Simulation summary

Formula; Space group; System; observed; Functional; Remark; Result
NaAgIn2Te4 (sodium silver indium telluride); #82; Ag_In^{0} (site 2 of 2), 32-atom supercell; -; DSH; -; theoretical gap between the highest occupied and lowest unoccupied levels 0.000 eV
lithium hexafluoroplumbate; #146; Va_F^{0} (site 2 of 2), 36-atom supercell, elemental reference states; -; GGA-PBEsol; -; ΔE_f 2.71 eV
1T-VTe2; P-3m1; Sb substituting for V, 1 in 9; -; r²SCAN+D3(BJ); -; "DOS within ~0.4 eV of E_F 0.638 states/eV per atom; spin polarization around the Fermi energy 47.57 %; M_tot per cell 11.97 Bohr magnetons; largest local spin magnetic moment μ_spin 1.832 Bohr magnetons"
HoPtSi (holmium platinum silicide); #62; -; -; TASK; -; net magnetization 1.31 μB per atom
(100) silver sulfide surface; #19; 8.8 Å thick film; bulk Ag2S (P21/c): band gap 1.0 eV (diffuse reflectance spectroscopy); r²SCAN+D3(BJ); -; theoretical lowest direct bandgap 1.754 eV
In3AgPtIrY3; #143; Fe_Pt, 1-in-6 replacement; -; GGA-PBEsol; -; "DOS within ~0.4 eV of E_F 0.610 states/eV per atom; spin polarization around the Fermi energy -7.76 %; M_tot per cell 2.18 Bohr magnetons; largest local spin magnetic moment μ_spin 2.331 Bohr magnetons"
Hf4TiZn5; P4/mmm; (101) surface, 12.6 Å film; -; r²SCAN; -; specific surface energy 2.17 J m⁻²
intermetallic Pd7Cu; #225; Zn_Cu, 1-in-4 replacement; -; MS-B86bl; doubtful; DOS within ~0.4 eV of E_F 1.284 states/eV per atom
(100) GaIn2As2Sb surface; #119; 6.4 Å thick film; -; r²SCAN; -; specific surface energy 0.56 J m⁻²
(100) CuUPO surface; #129; 5.6 Å thick film; -; LDA+U; -; net magnetization 0.51 μB per atom
Pb4GeTe5; #12; Va_Pb^{0} (site 2 of 2), 30-atom supercell, elemental reference states; -; r²SCAN; -; ΔE_f 1.88 eV
nickel diselenide; -; Br_Se in a sheet, dopant: Br, 5.56%; -; HSEsol; -; ionization potential 5.43 eV
GaSiTe4; #82; -; -; MS-PBEl; -; DOS within ~0.4 eV of E_F 0.618 states/eV per atom
MgPd2As (magnesium palladium arsenide); -; (001)-oriented film, slab thickness of about 8 Å, indexed in the ordered cell, Mg atoms nearest the surface replaced with Zn; -; HSE12s; -; DOS within ~0.2 eV of E_F 0.385 states/eV per atom
KSeO4F; #2; -; -; LDA; -; theoretical VBM–CBM gap 2.81 eV
Mn3Au4; I4/mmm; (110) surface, 4.7 Å film; -; GGA-PBEsol; not the ground state; specific surface energy 1.15 J m⁻²
MgPd3P (magnesium palladium phosphide); #11; (010)-oriented surface, 5.9 Å thick film; -; SOGGA; -; WF 4.27 eV
intermetallic VIr3; #221; Mn_Ir, 1-in-24 replacement; -; TM; doubtful: it includes the strain energy of another functional's geometry; substitutional energy 0.33 eV
A15 niobium-germanium; #223; Ir_Ge, dopant: Ir, 25%; -; r²SCAN; -; DOS within ~0.4 eV of E_F 0.881 states/eV per atom
Cd3PbSe3Te; #25; Sb_Te, 1-in-4 replacement; -; LDA; doubtful: it includes the strain energy of another functional's geometry; substitutional energy 1.48 eV
Sc3NiGa3Si2 (scandium nickel gallium silicide); #157; Ga_Si^{0}, 27-atom supercell; -; r²SCAN+SOC; -; DOS within ~0.4 eV of E_F 0.405 states/eV per atom
TiV3; P4/nmm; -; -; GGA-PBEsol; -; bulk modulus B_0 164 GPa
gamma-magnesium orthogermanate; -; -; Mg2GeO4 (spinel, Fd-3m): optical gap 5.1 eV (film, spectroscopic ellipsometry); GW (G0W0 from r²SCAN); -; "theoretical widest gap in the density of states around E_F 6.066 eV; theoretical gap between the highest occupied and lowest unoccupied levels 6.066 eV"
Ni4PtPd3Fe4Co4; #12; -; -; GGA-PBEsol; -; formation energy from the elements 0.01 eV per atom